CoAu5Al2Bi2 in P3m1, on the lattice of CoAu5In2Bi2
functional: r2SCAN meta-GGA
average nearest-neighbor distance ⟨d_NN⟩: 2.671 angstrom
average distance from the Al site to its 11 nearest neighbors: 3.142 angstrom

tetragonal TiAu2 in I4/mmm
functional: GGA-PBEsol
mean density of states in a window of roughly ±0.2 eV centred on E_F: 0.613 states/eV per atom
average electron speed at the Fermi level: 2.071 10⁵ m/s
spin polarization P close to the Fermi level: 32.69 %
maximum local spin moment: 0.209 μ_B

wurtzite-derived Zn2PN3
functional: DD-r2SCANH
calculated E_g^dir: 5.487 eV

triclinic Fe9O10 in P-1
functional: MVS
remark: not the ground state
magnetic moment per atom: 2.0 μ_B/atom

orthorhombic Rb2Ag2HfSe4 in C222
functional: r2SCAN meta-GGA
V/N: 30 Å³/atom

rhombohedral Pb4CdSe3Te2 in R-3m
functional: r2SCAN meta-GGA
enthalpy of formation: -0.6 eV atom⁻¹

Hf5Ag3 in P4/mmm
functional: PET-OMat-S (machine-learned potential)
elastic constant C44: 60.41 GPa
Voigt-Reuss-Hill Poisson ratio ν_VRH: 0.315
longitudinal acoustic velocity (polycrystalline average): 3.706 km s⁻¹
transverse sound velocity v_t of the polycrystalline aggregate: 1.925 km s⁻¹
Θ_D (elastic): 234.5 K

chalcopyrite AgAlS2 in I-42d
functional: GGA-PBEsol
V/N: 21 Å³/atom
experiment: volume = 20.80 Å³/atom (diffraction)

Mn2FeAs in F-43m, -1% uniaxial strain along [111]
functional: r2SCAN meta-GGA
remark: doubtful
calculated band gap: 0.0 eV

rhombohedral Sc3AlO6 in R3, at a pressure of 9 GPa
functional: B3LYP
calculated E_g^dir: 6.688 eV

Ga3Al5PAs7 in R3m, at 4.5 GPa
functional: r2SCAN meta-GGA
electron effective mass: 0.33 m_0

Ti2Au2AlGa in P-4m2
functional: MS1
harmonic mean of the directional hole effective masses: 1.349 m_0

He in Im-3m, at 2 GPa
functional: optB86b-vdW
calculated band gap: 18.2 eV

Cd2HgZnSe4 in Pm
functional: r2SCAN0
remark: doubtful: it includes the strain energy of another functional's geometry
relative energy vs. Amm2 ordering: -1.106 meV/atom

tetragonal Au2ZnO4 in I4_1/a
functional: r2SCAN meta-GGA
V/N: 12 Å³/atom

orthorhombic SnSSe in I2_12_12_1
functional: GGA-PBEsol
harmonic mean of the directional hole effective masses: 0.438 m_0

rhombohedral Ba2BiSbO6
functional: PBEsol+D3
calculated band gap: 1.9 eV

monoclinic Zr2VS4Te2 in Cm, +3% shear, axes [010] and [001]
functional: PBEsol+DMFT
largest paramagnetic-state d-shell local moment at long times: 1.412 μ_B
maximum short-time (τ = 0) d-shell moment: 2.140 μ_B
ratio of the quasiparticle effective mass to the band mass: 2.190

trigonal NbWMn4 in P-3m1, biaxially strained by +1% in the (0001) plane
functional: r2SCAN meta-GGA
lattice parameter a: 4.775 angstrom
c-axis length: 7.689 angstrom
D_calc: 10.86 g/cm³
average nearest-neighbor distance ⟨d_NN⟩: 2.466 angstrom
distance from tungsten to the closest atom in its first coordination shell: 2.702 angstrom
maximum first-shell bond length around tungsten: 2.906 angstrom

Si4CSn3 in Pmm2, -2% biaxial strain in the (001) plane
functional: HSE06 hybrid DFT
calculated band gap: 0.0 eV

scheelite-type LuVO4, +2% uniaxial deformation along [110]
functional: PET-MAD-S 1.6 (machine-learned potential)
strain energy: 2.370 meV/atom
longitudinal stress in uniaxial tension (+) or compression (−): 3.326 GPa

rhombohedral Ru3PtAl4 in R-3m, biaxially strained by -0.75% in the (0001) plane
functional: r2SCAN meta-GGA
ε_zz (z normal to the (0001) plane): 0.539 %

YPd2Sb in Fm-3m
functional: GGA-PBEsol
V/N: 19 Å³/atom

orthorhombic WAs in Cmcm, biaxially strained by -3% in the (001) plane
functional: HSE06 hybrid DFT
calculated band gap: 0.0 eV

rhombohedral VZrCN in R3m
functional: GGA-PBEsol
remark: without LO-TO splitting
maximum zone-center phonon frequency (no LO-TO splitting): 662 cm-1

hcp Al in P6_3/mmc, +1.8% shear, axes [0001] and [11-20]
functional: WC
mean density of states in a window of roughly ±0.2 eV centred on E_F: 0.416 states/eV per atom
average electron speed at the Fermi level: 14.53 10⁵ m/s

rhombohedral Ni3AgCu2Sn2 in R3m
functional: GGA-PBEsol
mean density of states in a window of roughly ±0.2 eV centred on E_F: 0.469 states/eV per atom

orthorhombic PtPd4Cu3 in Pmmm
functional: HSE06 hybrid DFT
calculated band gap: 0.0 eV

orthorhombic CdAl2O4 in Imma, keeping the CdFe2O4 lattice
functional: GGA-PBEsol
electron effective mass: 0.27 m_0

trigonal KAgRuCl6 in P312
functional: MACE-MPA-0 (machine-learned potential)
lowest optical phonon frequency at Γ (imaginary shown as negative): 31.08 cm-1

triclinic In2AlGa3Se6 in P1, ordered, space group Cm
functional: M06-2X
calculated band gap: 3.9 eV

Hf5MnRh4 in P4/mmm
functional: GGA-PBEsol
bulk elastic modulus: 191 GPa